Formula & Space group & System & Functional & Remark & Result & experiment \\
\hline
SrTaNO2(010) & Pmc21, No. 26 & 5.7 Å slab & r2SCAN & doubtful: it includes the strain energy of another functional's geometry & E_surf 1.33 J/m^2 & - \\
W3Ge2Si4 & Fmm2, No. 42 & neutral V_W center (next to 2 Ge and 8 Si), 27-atom simulation cell, with respect to the elemental phases & PET-OMAD-S (machine-learned potential) & - & formation energy 3.17 eV & - \\
Ti6GaAlC2 & P4/mmm, No. 123 & Mg_Ti center (site 3 of 3), 4.17% Mg doping & PW91 & - & near-Fermi-level density of states (DOS, window half-width ≈ 0.4 eV) 0.646 states/eV per atom & - \\
wurtzite magnesium selenide(10-10) & P63mc, No. 186 & 7.3 Å slab & PBEsol & - & E_surf 0.45 J/m^2 & - \\
stishovite (SiO2) & P42/mnm & (110) surface, 6.0 Å film & HSE06@PBE & - & calculated minimum direct energy gap 6.041 eV & bulk SiO2 (P42/mnm): optical gap 8.75 eV (single crystal, 290 K, optical absorption threshold) \\
Lu2VAsO8 & I-4m2, No. 119 & - & PBEsol & doubtful & hole eff. mass (directional harmonic avg.) 5.036 m_0 & - \\
Mo2STe3 & Pmc21, No. 26 & freestanding sheet, layer number N = 1 & HSE06@PBE & - & calculated E_gap 1.69 eV & - \\
lithium manganese(II) phosphate & I-4, No. 82 & - & PBEsol & - & unit cell dimension a 4.828 Å; unit-cell parameter c 7.444 Å & - \\
LuAl3 & P63/mmc & - & r2SCAN & - & atomic volume 18.4 A^3/atom & - \\
Zn2Ti3O8 & R-3m, No. 166 & neutral V_O center (4-fold site), 26-atom simulation cell, with respect to the elemental phases & r2SCAN & doubtful: it includes the strain energy of another functional's geometry & formation energy 5.96 eV & - \\
V2CB(110) & P4/mmm, No. 123 & 8.4 Å slab & PBE & - & calculated E_gap 0.00 eV & - \\
Cd12S10TeSe & P1, No. 1 & - & Stillinger-Weber (force field) & - & bulk modulus 59 GPa & - \\
zinc blende ZnTe(110) & - & 10.7 Å slab & HSE06@PBE & - & EA 3.07 eV & ZnTe (F-43m): electron affinity 3.5 eV (300 K) \\
MgAg & R-3m, No. 166 & Zn_Mg center, 6.25% Zn doping & PBE & - & near-Fermi-level density of states (DOS, window half-width ≈ 0.4 eV) 0.310 states/eV per atom & - \\
Pb2SSe(11-20) & R-3m, No. 166 & 4.2 Å slab & PBEsol & - & E_surf 0.27 J/m^2 & - \\
InGaAsSb & R3m & (11-20) surface, 6.4 Å film & LDA & - & ionization potential 4.99 eV & - \\
Ti2BC & - & (100)-oriented slab, ~9 Å thick, indexed on the ordered crystal's axes & PBE & - & vacuum work function 3.15 eV & - \\
EuGe2-type strontium digermanide & - & neutral Sr_i center, 27 atoms per supercell & LAK & - & calculated HOMO-LUMO gap 0.000 eV & - \\
ZrMoSi & Fmmm, No. 69 & neutral V_Zr center, 24 atoms per supercell & PBE & - & mean radial shift ⟨Δr⟩ of the defect's first neighbours (negative if inward) -0.087 Å; max. displacement of host atoms 1.300 Å & - \\
YScAlN3(11-20) & P3m1, No. 156 & 9.5 Å slab & LDA & - & EA 2.61 eV & - \\
Sc4In3AlN8 & Cm, No. 8 & - & PET-MAD-S 1.6+D3(BJ) (machine-learned potential) & - & Voigt–Reuss–Hill shear modulus 138.5 GPa; VRH-averaged elastic modulus E 340.3 GPa; νH 0.228; longitudinal wave speed cL in a polycrystal 8.019 km/s; aggregate shear-wave velocity VS 4.758 km/s; elastic Debye temperature θD 700.0 K & - \\
ZrTaC2 & R-3m, No. 166 & neutral V_Ta center, 28-atom simulation cell, with respect to the elemental phases & PBE & - & formation energy 6.32 eV & - \\
Ta4NbVN6 & P3, No. 143 & - & MACE-MPA-0 (machine-learned potential) & - & enthalpy of formation -0.97 eV per atom & - \\
YSc2In2N5(100) & C2/m, No. 12 & 4.7 Å slab & r2SCAN & - & E_surf 2.38 J/m^2 & - \\